Task: estimate the r2SCAN+rVV10 result for a (0001)-oriented surface of geikielite (magnesium titanium trioxide) (R3̄, No. 148) (4.6 Å film).
Answer: valence band maximum below the vacuum level 5.2 eV

Task: estimate the PBEsol+D3 result for a 2D form of 1T-SnSSe (4 layers) (remark: doubtful).
Answer: valence band maximum below the vacuum level 6.3 eV

Task: estimate the HSE06@PBE result for a 2D form of rhombohedral tungsten(IV) sulfide (2 layers) (remark: doubtful).
Answer: valence band maximum below the vacuum level 5.5 eV
Measurements on WS2 (R3m) find an ionisation energy of 5.74 eV (film, 1 layer).

Task: estimate the HSE06@PBE result for a sheet of PbI2 (Cmce) (2 layers).
Answer: valence band maximum below the vacuum level 6.7 eV

Task: estimate the HSEsol result for a (110)-oriented surface of indium monoantimonide (9.4 Å film).
Answer: valence band maximum below the vacuum level 5.0 eV
In the lab, it shows an ionisation energy of 4.84 eV (single crystal, (110) face, 1x1 surface).

Q: What does r2SCAN+D4 give for a 2D form of tetradymite-type Sb₂SeTe₂ (2 layers)?
A: The valence band maximum below the vacuum level is 4.8 eV.

Q: What does DFT-PBE give for a (112̄0)-oriented surface of NbSiC₂ (R3m, No. 160) (6.4 Å film)?
A: The valence band maximum below the vacuum level is 4.1 eV.

Q: What does DFT-PBEsol give for a (100)-oriented surface of rutile tin(IV) oxide (P4₂/mnm, No. 136) (7.2 Å film)?
A: The valence band maximum below the vacuum level is 8.0 eV.
When SnO2 (P42/mnm) is measured, the ionisation energy is 7.9 eV (valence band maximum relative to vacuum).